DFT results

[DFT (r2SCAN)] CaGd4O7 [C2/m]: ΔH_f = -3.60 eV atom⁻¹
[hybrid DFT (HSE06)] AgMg2GaTe4 [I-42m]: calculated minimum direct band gap = 2.15 eV, D_calc = 4.73 g/cm3, E_compound − E_competing phases = 10 meV per atom
[DFT (r2SCAN)] fluorite-type CoSi2: intrinsic London penetration depth from r²SCAN, with any correction for spin-orbit coupling = 36 nm, ξ_0 (clean limit, r2SCAN + any SOC correction) = 1999 nm, electron–phonon coupling constant times mean square phonon energy (r2SCAN, including any spin–orbit correction) = 438 meV², logarithmic average phonon frequency ω_log in r2SCAN, including any spin-orbit correction = 27.4 meV, J_d (clean limit) = 4 MA/cm²
[Boltzmann equation in the hybrid HSE06] Ho2MgTiO6 [P21/c]: relative weight of the Wigner coherence term in κ_lat at 300 K (BTE with the HSE06 hybrid functional) = 11.34 %, κ_L,max/κ_L,min at 300 K (HSE06, BTE) = 1.10, smallest eigenvalue of the HSE06 κ_l tensor at 300 K = 4.21 W m⁻¹ K⁻¹, phonon ⟨Γ/ω⟩ at 300 K (HSE06, BTE) = 2.73 %, average κ_L at 300 K (HSE06, BTE) = 4.48 W m⁻¹ K⁻¹
[PBEsol, harmonic] MgHg2Se3 [#44]: minimum PBEsol ω_opt at Γ (< 0 if imaginary) = 24 cm-1, highest Γ-point phonon frequency without LO-TO splitting (PBEsol) = 278 cm-1, PBEsol-calculated frequency of the lowest-lying cell-doubling phonon (negative for an unstable mode) = 19 cm-1, most negative phonon frequency (PBEsol, 0 if no imaginary modes) = 0 cm-1, maximum phonon frequency (PBEsol) = 281 cm-1, average phonon frequency (PBEsol) = 129 cm-1
[DFT (r2SCAN)] RbSm3F10 [#225]: ΔH_f = -4.28 eV atom⁻¹
[DFT (r2SCAN)] Li2Ca2Cu15 [#166], (12-32) facet: surface energy γ = 1.30 J/m2
[G0W0@r2SCAN, with spin-orbit coupling where it matters, at 300 K] wurtzite InAs [P63mc]: valence-band density of states mass from G₀W₀ = 0.40 m_e
[a learned potential, harmonic, on a structure that the potential relaxed and DFT didn't] double perovskite Sr2NiWO6 [#87]: lowest Γ-point optical phonon frequency from a machine-learned potential (negative if imaginary) = 37 cm-1, ω_max(Γ) (MLIP, no LO-TO splitting) = 863 cm-1, lowest cell-doubling zone-boundary phonon frequency (MLIP, imaginary modes shown as negative) = 27 cm-1, largest imaginary phonon frequency from a machine-learning potential (given as negative, 0 if none) = 0 cm-1, MLIP maximum phonon frequency = 863 cm-1, first moment of the normalised phonon DOS from a machine-learned potential = 328 cm-1; vs lab value: highest zone-centre phonon 850 cm⁻¹ (powder, Raman)
[G0W0@r2SCAN (with r2SCAN's spin-orbit coupling added)] BiScO4 [#13]: calculated G₀W₀+SOC gap difference E_g(direct) − E_g(fundamental) = 0.05 eV
[DFT (r2SCAN)] NdAgAs2 [#129]: average volume per atom = 21.7 Å³ per atom; vs lab value: NdAgAs2 (Pmmn): volume 21.34 Å³/atom (diffraction)
[hybrid DFT (HSE06)] TbZnPO [#129] (remark: 4f levels left out): calculated E_gap = 1.98 eV
[DFT (r2SCAN)] Ti5ON4 [#87]: electrical resistivity due to phonon scattering at 300 K in the direction of highest conductivity, calculated with r²SCAN = 18.80 μΩ-cm, ρ_max/ρ_min over crystal directions in r2SCAN = 2.05, phonon-limited resistivity at 77 K from the Ziman formula (r2SCAN) = 2.30 μΩ-cm, temperature coefficient of resistivity (TCR) due to electron-phonon scattering at 300 K, calculated with r2SCAN = 0.420 % per K, Drude mean free time of electrons at 300 K from the r2SCAN functional = 5.1 fs, ħω_p (r²SCAN) = 5.81 eV
[Boltzmann equation in r2SCAN+U] Zn3Cr3O8 [#166] (remark: without scattering by electrons or spins): ratio of maximum to minimum directional lattice thermal conductivity at 300 K from the Boltzmann transport equation with r2SCAN+U = 1.34, lowest directional κ_L at 300 K (r2SCAN+U, phonon BTE) = 13.31 W m⁻¹ K⁻¹, κ_l,avg (300 K, phonon BTE, r2SCAN+U) = 16.33 W m⁻¹ K⁻¹, orientationally averaged lattice contribution to the thermal conductivity for a crystallite size of 50 nm at 300 K (DFT+U, r2SCAN functional) = 6.5 W m⁻¹ K⁻¹
[DFT (r2SCAN)] Ba2AlGe2 [#131]: average volume per atom = 29.1 Å³ per atom
[r2SCANh] NiTe2O5 [#62]: net spin moment = 0.00 μB/atom
[DFT (r2SCAN)] MgP4 [#14]: aa component of the lattice thermal conductivity tensor at 300 K (BTE with r2SCAN force constants) = 6.73 W m⁻¹ K⁻¹, κ_ph(300 K) parallel to b from the Peierls–Boltzmann equation at the r²SCAN level = 7.76 W m⁻¹ K⁻¹, c-axis phonon thermal conductivity κ_ph at T = 300 K (Boltzmann transport equation, r²SCAN meta-GGA) = 8.83 W m⁻¹ K⁻¹, Λ_50 at 300 K (phonon BTE, r2SCAN) = 48.1 nm, directionally averaged lattice thermal conductivity κ_l at 300 K for a monoisotopic composition (Peierls–Boltzmann equation, r2SCAN) = 7.73 W m⁻¹ K⁻¹, four-phonon (4ph) share of scattering among the phonons responsible for heat transport at 300 K from the Peierls–Boltzmann equation in r2SCAN = 10.0 %
[DFT (r2SCAN)] NaSi [#15]: shear modulus of elasticity = 11 GPa, elastic modulus (E) = 28 GPa
[DFT (r2SCAN)] BaPbSi2O6 [#63]: electronic dielectric constant = 3.19, lowest optical phonon frequency at Γ = 51 cm-1, highest phonon frequency at Γ with the non-analytical term correction = 1159 cm-1
[r2SCAN+rVV10] rock-salt ThSb: average volume per atom = 32.0 Å³ per atom; vs lab value: volume 31.52 Å³/atom (diffraction)
[DFT (r2SCAN)] ZnAl2GeN4 [#31]: electronic dielectric constant = 4.79, lowest optical phonon frequency at Γ = 141 cm-1, highest phonon frequency at Γ with the non-analytical term correction = 866 cm-1
[DFT (r2SCAN)] Sc2NiGe [P21/m]: incompressibility = 101 GPa
[DFT (r2SCAN)] La5Si3N9 [#64]: shear modulus of elasticity = 80 GPa, elastic modulus (E) = 202 GPa
[Boltzmann equation in the hybrid HSE06] LiNbO2 [#194]: relative weight of the Wigner coherence term in κ_lat at 300 K (BTE with the HSE06 hybrid functional) = 1.14 %, κ_lat anisotropy (most conductive over least conductive direction) at T = 300 K in HSE06 = 5.15, smallest eigenvalue of the HSE06 κ_l tensor at 300 K = 4.68 W m⁻¹ K⁻¹, mean relative phonon linewidth at 300 K (HSE06) = 1.8 %, average κ_L at 300 K (HSE06, BTE) = 17.62 W m⁻¹ K⁻¹